L12 MgAg3 (Pm-3m), (111) surface, 4.7 Å film
functional: GGA-PBEsol
workfunction: 4.39 eV

LaRhSi3(100) surface (I4mm), 4.3 Å film
functional: GGA-PBEsol
workfunction: 3.95 eV

CuAl2-type AgIn2(101) surface, 11.1 Å film
functional: PW91
workfunction: 4.02 eV

LaScSb (I4/mmm), (100) surface, 9.0 Å film
functional: GGA-PBEsol
workfunction: 3.27 eV

ZrPtSe2Te2 (Pm), sheet, 2 layers
functional: vdW-DF-cx
remark: doubtful
workfunction: 4.94 eV

2H-tantalum(IV) sulfide (P63/mmc), sheet, 4 layers
functional: vdW-DF-cx
workfunction: 6.02 eV
experiment: TaS2 (P63/mmc): work function 5.6 eV

ordered NiGe0.5Si0.5(010) surface (P21/m), 3.4 Å film
functional: GGA-PBE
workfunction: 4.54 eV

CuO (P42/mmc), (101) surface, 5.1 Å film
functional: GGA-PBE
workfunction: 5.58 eV
experiment: CuO (C2/c): work function 5.34 eV (photoelectric threshold of semiconductor, surface possibly not fully clean)

Nb2CN (P3m1), (11-20) surface, 4.9 Å film
functional: GGA-PBEsol
workfunction: 4.02 eV

RuCuAl4 (R-3m), (11-20) surface, 4.0 Å film
functional: GGA-PBE
workfunction: 4.08 eV

GeSSe (P3m1), sheet, 4 layers
functional: LDA
remark: doubtful
workfunction: 6.05 eV

hexagonal tantalum disilicide(0001) surface, 11.0 Å film
functional: GGA-PBE
workfunction: 4.19 eV
experiment: TaSi2 (P6422): work function 4.75 eV

YGaPb (P-62m), (10-10) surface, 13.3 Å film
functional: GGA-PBEsol
workfunction: 3.52 eV

ScAu2, (001) film, about 13 Å thick
functional: RPBE
workfunction: 4.65 eV

Ru2PtNi(010) surface (C2/m), 6.7 Å film
functional: r2SCAN+rVV10
workfunction: 4.80 eV

gold, (111) film, about 7 Å thick
functional: GGA-PBE
workfunction: 5.29 eV

SrHfRu4Si4(010) surface (C2/m), 6.2 Å film
functional: GGA-PBEsol
workfunction: 4.26 eV

ordered TiSi0.5Ge1.5(100) surface (C2), 4.3 Å film
functional: GGA-PBE
workfunction: 4.43 eV

MoCrAl(110) surface (I4mm), 8.8 Å film
functional: PW91
remark: doubtful
workfunction: 4.63 eV

trigonal tellurium(0001) surface, 9.9 Å film
functional: PBE+D3(BJ)
workfunction: 4.46 eV
experiment: Te (P3121): work function 4.73 eV (thermal work function)

Zr2VCoH6 (Amm2), (010) surface, 3.6 Å film
functional: GGA-PBE
workfunction: 3.36 eV

CoPd(11-20) surface (P-6m2), 5.3 Å film
functional: GGA-PBE
workfunction: 4.32 eV

Pt2GeSi (P21/m), (010) surface, 5.5 Å film
functional: rSCAN
workfunction: 4.91 eV

WPt(001) surface (Pmma), 5.0 Å film
functional: r²SCAN
workfunction: 5.11 eV